Simulation summary

We ran PBEsol+SOC on Rh2CoGe (I4/mmm) and found that its magnetic moment is 0.5 Bohr magnetons per atom.
We ran r²SCAN on Au4Pd3 (No. 71) and found that its density of states within about 0.2 eV of the Fermi energy is 0.401 states/eV per atom.
When rh-In2O3 is calculated with QSGW, the calculated bandgap is 3.6 eV. Experimentally, In2O3 (R-3c) has an optical gap of 3.7 eV (corundum (α)).
We ran GGA-PBEsol on BaSiO3 (R-3m) (+0.75% biaxial strain in the (0001) plane) and found that its orientationally averaged effective hole mass (harmonic average) is 1.785 m_e, its strain energy is 1.216 meV atom⁻¹ and its average in-plane normal stress (+ tensile, − compressive) is 2.591 GPa.
When SnNb2 (No. 194) is calculated with MACE-MPA-0 (machine-learned potential), the c44 is 25.17 GPa, the ν_VRH is 0.363, the longitudinal sound velocity vl (polycrystalline) is 5.143 km/s, the S-wave velocity of the polycrystalline material is 2.388 km/s and the ΘD (elastic) is 300.6 K.
When rock-salt GaTe (No. 225) is calculated with WC, the density of states within about 0.2 eV of the Fermi energy is 0.399 states/eV per atom and the average band velocity magnitude at EF is 11.48 10⁵ m/s.
When Ga3Se2S (No. 156) is calculated with SG4 (remark: doubtful: it includes the strain energy of another functional's geometry), the formation energy per atom is -0.6 eV/atom.
When P4SO6 (No. 14) (under an applied pressure of 2 GPa) is calculated with HSE06+D3(BJ), the calculated bandgap is 4.0 eV.
When Al5Co6W (No. 65) (ISPIN = 1) is calculated with GGA-PBEsol, the lattice parameter a is 4.073 Å, the lattice parameter b is 12.19 Å, the c is 5.631 Å, the theoretical density is 7.987 g/cc and the average nearest-neighbor distance is 2.462 Å.
We ran r²SCAN on AlK3F6 (No. 139) and found that its cell volume per atom is 17 A^3/atom.
When Au7AgCoSn3 (Imm2) is calculated with optPBE-vdW (remark: doubtful: it includes the strain energy of another functional's geometry), the formation energy per atom is 0.0 eV/atom.
We ran r2SCAN+rVV10 on Ru2MoAl7Co (Cm) and found that its magnetic moment is 0.2 Bohr magnetons per atom.
When Ru3Ag3Co2 (No. 38) is calculated with SCAN+rVV10 (remark: doubtful: it includes the strain energy of another functional's geometry), the formation energy per atom is 0.5 eV/atom.
When Zn2Au2LaLi (No. 12) is calculated with GGA-PBEsol (remark: doubtful: it relaxed to a cell whose proportions differ from the given one's by over 8%), the formation energy per atom is -0.5 eV/atom.
We ran rev-vdW-DF2 on GaIn3TeSe2S (No. 8) (Cm configuration, 50% heteroatomic pairs) and found that its CBM effective mass is 0.08 m_e.
We ran HSE06 on ScAsO4 (No. 14) and found that its calculated min. direct gap is 3.801 eV.
We ran HSE06 on zircon-type LuVO4 (I41/amd) (+3% biaxial strain in the (001) plane) and found that its calculated min. direct gap is 4.622 eV, its orientationally averaged effective hole mass (harmonic average) is 3.937 m_e, its strain energy is 16.47 meV atom⁻¹ and its average in-plane normal stress (+ tensile, − compressive) is 6.455 GPa. Measurements on unstrained LuVO4 (I41/amd) find a band gap of 3.76 eV (optical absorption).
We ran r2SCAN+D3(BJ) on Zr3HfSTe7 (No. 156) and found that its lattice parameter a is 3.937 Å, its c is 26.60 Å, its theoretical density is 6.405 g/cc, its average nearest-neighbor distance is 2.840 Å, its shortest Hf nearest-neighbour distance is 2.872 Å and its maximum first-shell bond length around hafnium is 2.872 Å.
When MnHf6As2 (No. 189) is calculated with HSE06 (remark: doubtful: it includes the strain energy of another functional's geometry), the formation energy per atom is -0.6 eV/atom.
When In2Bi2Se3Te3 (No. 160) is calculated with HSE06, the calculated bandgap is 0.8 eV.
We ran MS1 on Zn7Mo (No. 225) and found that its density of states within about 0.2 eV of the Fermi energy is 0.265 states/eV per atom.
When HfZrSnO6 (P3m1) is calculated with GGA-PBEsol, the calculated bandgap is 2.7 eV.
When PbY2 (No. 129) (at the lattice parameters of Y2Sb) is calculated with GGA-PBEsol (remark: doubtful: the average over energy may be far from the value at the Fermi level itself, and can even change the other way), the density of states within about 0.2 eV of the Fermi energy is 0.646 states/eV per atom.
When ordered Ta0.5Nb0.5As (No. 7) is calculated with WC, the calculated bandgap is 0.0 eV.